Ti₂VSSe₅ [P3m1, no. 156], under +3% shear between [112̄0] and [11̄00] by HSE06+D3(BJ) -> max. atomic spin moment m_s 1.485 Bohr magnetons
wolframite nickel(II) tungstate, pressure: 2 GPa by DFT (r2SCAN) -> max. atomic spin moment m_s 1.659 Bohr magnetons [experiment: NiWO4 (P2/c) at ambient pressure: ordered moment = 2.25 μB (single crystal, for Ni, single-crystal neutron diffraction)]
Cs₂NiRhS₄ [P2/c, no. 13], under uniaxial strain of -3% in the [010] direction, other dimensions fixed by hybrid DFT (HSE06) -> max. atomic spin moment m_s 1.214 Bohr magnetons, strain energy 8.204 meV/atom, tension-positive uniaxial stress -4.062 GPa
C₁₄H₂₂CuN₄ [P1̄, no. 2], pressure: 0.5 GPa by DFT (LDA) -> max. atomic spin moment m_s 0.482 Bohr magnetons
CsCuCoS₂ [I4̄m2, no. 119], +4.5% [001] uniaxial strain by hybrid DFT (HSE06) -> max. atomic spin moment m_s 2.476 Bohr magnetons
lanthanum orthoferrite [Imma, no. 74] by hybrid DFT (HSE06) -> max. atomic spin moment m_s 4.187 Bohr magnetons [experiment: LaFeO3 (orthorhombic perovskite, Pnma): ordered moment = 4.6 μB (for Fe)]
Ba₃SrFe₂O₉ [P3̄m1, no. 164] by WC -> max. atomic spin moment m_s 2.294 Bohr magnetons
Cs₂LiCrH₆ [P3̄m1, no. 164], ferromagnetic (101̄0) planes stacked antiferromagnetically by DFT-PBEsol -> max. atomic spin moment m_s 2.856 Bohr magnetons, energy difference ΔE relative to the ferromagnetically initialised solution -0.40 meV per Cr atom
LiZrCoSi [P4̄3m, no. 215] by hybrid DFT (HSE06) -> max. atomic spin moment m_s 1.593 Bohr magnetons
CuCoP₂O₇ [C2, no. 5], pressure: 4 GPa by LDA+U -> max. atomic spin moment m_s 2.726 Bohr magnetons
K₂H₄CoSe₂O₁₀ [P1̄, no. 2], in the K₂H₄CoS₂O₁₀ lattice by hybrid DFT (HSE06) -> max. atomic spin moment m_s 2.716 Bohr magnetons, median optical transition energy 14.43 eV
CmS₂ [P2₁/m, no. 11] by PBEsol+SOC -> max. atomic spin moment m_s 6.349 Bohr magnetons, largest single-atom μ_orb (magnitude) 0.091 Bohr magnetons
LaAlRu₂O₆ [R3, no. 146], in the LaScRu₂O₆ lattice by HSE03 -> max. atomic spin moment m_s 0.989 Bohr magnetons
TiZrVS₆ [P3m1, no. 156], in the HfZrVS₆ lattice by rev-vdW-DF2 -> max. atomic spin moment m_s 1.137 Bohr magnetons
Rb2ReCl6 [Fm-3m], on the lattice of K2ReCl6 by DFT (LDA) -> max. atomic spin moment m_s 1.663 Bohr magnetons
Cr₂Ge₄SeTe₅ [C2/m, no. 12] by hybrid DFT (HSE06) -> max. atomic spin moment m_s 3.877 Bohr magnetons